DFT results

We ran DFT-LDA on a sheet of Hf3SeS5 in P31m, trigonal (2 layers) and found that its E_vac − E_CBM is 5.5 eV.
When a sheet of 1T-SnSe2 in P-3m1, trigonal (2 layers) is calculated with PBE+D3(BJ), the electron effective mass is 0.31 m_0.
We ran PBE+D3(BJ) on a sheet of Cu2WP2Cl2 in Fmm2, orthorhombic (1 layer) and found that its mh* (harmonic average over directions) is 2.727 m_0.
When CsNbO3 in Pm-3m, cubic is calculated with DFT-LDA, the atomic volume is 13 A^3/atom. Experiment gives CsNbO3 (P21/c) a volume of 18.67 Å³/atom (diffraction).
We ran HSE06@PBE on the N_O defect (site 2 of 3) in GeSi3O8 in C2/m, monoclinic (4.17% N) (remark: doubtful) and found that its computed widest band gap in the vicinity of the Fermi level is 3.141 eV.
When a neutral Al-on-P antisite in wurtzite AlP in P63mc (36-atom cell) is calculated with rev-vdW-DF2 (remark: doubtful), the total spin moment ms of the cell is 0.471 Bohr magnetons and the maximum site-projected spin moment is 0.043 Bohr magnetons.
We ran SevenNet-l3i5 (machine-learned potential) on the neutral S_i defect in Al2S3 in R-3c, rhombohedral (30-atom cell, S-rich) and found that its formation energy is 2.4 eV.
We ran DFT (PBEsol) on PtCu4 in Immm and found that its lattice parameter a is 2.664 Å, its lattice parameter b is 3.521 Å and its c is 12.98 Å.